[SCAN] TiTaAl2 [Amm2]: DOS within ~0.4 eV of EF = 0.577 states/eV per atom
[AM05] manganese nickel nitride (Mn3NiN) [P-4m2]: DOS within ~0.4 eV of EF = 0.977 states/eV per atom, highest spin magnetic moment among all atomic sites = 2.394 μ_B
[DFT-PBEsol] CuV2S4 [Fd-3m]: DOS within ~0.4 eV of EF = 0.808 states/eV per atom, spin polarisation of the electronic states near the Fermi level = 66.76 %, highest spin magnetic moment among all atomic sites = 1.317 μ_B
[DFT-PBEsol] ZnNb2Se6 [P42/mnm], at 8 GPa: DOS within ~0.4 eV of EF = 0.471 states/eV per atom
[DFT-PBE] Co3NiSi8 [Pmmm]: DOS within ~0.4 eV of EF = 0.265 states/eV per atom
[DFT-r2SCAN] La-123 (Ba2LaCu3O7) [Pmmm], +1% biaxial strain in the (001) plane: DOS within ~0.4 eV of EF = 0.365 states/eV per atom, half-trace of the in-plane stress tensor (compression negative) = 2.629 GPa
[GFN1-xTB (tight binding)] W3ZrSe8 [Pmm2], -0.5% uniaxial strain along [001]: DOS within ~0.4 eV of EF = 0.314 states/eV per atom, strain energy Es = 0.197 meV/atom, stress along the uniaxial loading direction (positive for tension) = -0.608 GPa
[PBE+D3(BJ)] TaWS4 [Cm], +1.2% uniaxial strain along [100] (remark: doubtful: the average over energy may be far from the value at the Fermi level itself, and can even change the other way): DOS within ~0.4 eV of EF = 0.322 states/eV per atom
[DFT-PBEsol] Cu5In [Pmm2]: DOS within ~0.4 eV of EF = 0.302 states/eV per atom
[r²SCAN+rVV10] SnPd4Te5Se5 [P3m1], -1.5% uniaxial strain along [1-100]: DOS within ~0.4 eV of EF = 0.452 states/eV per atom, strain energy Es = 1.129 meV/atom, stress along the uniaxial loading direction (positive for tension) = -0.949 GPa
[DFT-PBE] GaTaC2 [P3m1], on the lattice of GaVC2: DOS within ~0.4 eV of EF = 0.302 states/eV per atom
[DFT-PBE] manganese tungstate (MnWO4) [Cmmm], spins ferromagnetic: DOS within ~0.4 eV of EF = 0.348 states/eV per atom, spin polarisation of the electronic states near the Fermi level = 29.52 %, highest spin magnetic moment among all atomic sites = 3.520 μ_B; vs experimental value: MnWO4 (P2/c): ordered moment 4.6 μB (for Mn, at a low temperature, by neutron powder diffraction, on a polycrystal)
[AM05] CoCu5Sn6 [R-3]: DOS within ~0.4 eV of EF = 0.456 states/eV per atom
[LDA (VWN)] RbAu4In6 [P-6m2]: DOS within ~0.4 eV of EF = 0.339 states/eV per atom
[DFT-r2SCAN] AlB2As3 [P-6m2], at 8 GPa: DOS within ~0.4 eV of EF = 0.244 states/eV per atom
[DFT-PBE] TiTaNbCo9 [P4mm], +1.6% biaxial strain in the (100) plane, other dimensions held: DOS within ~0.4 eV of EF = 1.252 states/eV per atom, half-trace of the in-plane stress tensor (compression negative) = 7.707 GPa
[DFT-PBE] Ba2SbVO6 [P4/mmm], no spin (remark: doubtful: the average over energy may be far from the value at the Fermi level itself, and can even change the other way): DOS within ~0.4 eV of EF = 0.407 states/eV per atom
[DFT-PBEsol] TiVO4 [Pc]: DOS within ~0.4 eV of EF = 0.380 states/eV per atom, spin polarisation of the electronic states near the Fermi level = 82.64 %, highest spin magnetic moment among all atomic sites = 0.713 μ_B
[PBE+D3(BJ)] TaW2MoSe8 [P3m1], -3.6% biaxial strain in the (0001) plane, other dimensions held (remark: doubtful): DOS within ~0.4 eV of EF = 0.246 states/eV per atom
[DFT-PBEsol] HfMo2N3 [C2/m], -1.6% uniaxial strain along [010]: DOS within ~0.4 eV of EF = 0.360 states/eV per atom
[PBE+D3(BJ)] As2AlB3N6 [P3m1], at 8 GPa: DOS within ~0.4 eV of EF = 0.178 states/eV per atom
[r²SCAN+D3(BJ)] WMoP2I2 [Pmc21], -3% biaxial strain in the (010) plane: DOS within ~0.4 eV of EF = 0.559 states/eV per atom, strain energy Es = 25.25 meV/atom, half-trace of the in-plane stress tensor (compression negative) = -6.036 GPa
[DFT (LDA)] chromium disulfide (CrS2) [Fd-3m], spins alternating (001) planes: DOS within ~0.4 eV of EF = 0.716 states/eV per atom, highest spin magnetic moment among all atomic sites = 2.235 μ_B
[DFT-r2SCAN] ordered Hf0.5Ti0.5TaSi4 [Pm], -3.6% biaxial strain in the (001) plane: DOS within ~0.4 eV of EF = 0.369 states/eV per atom, strain energy Es = 46.17 meV/atom, half-trace of the in-plane stress tensor (compression negative) = -14.17 GPa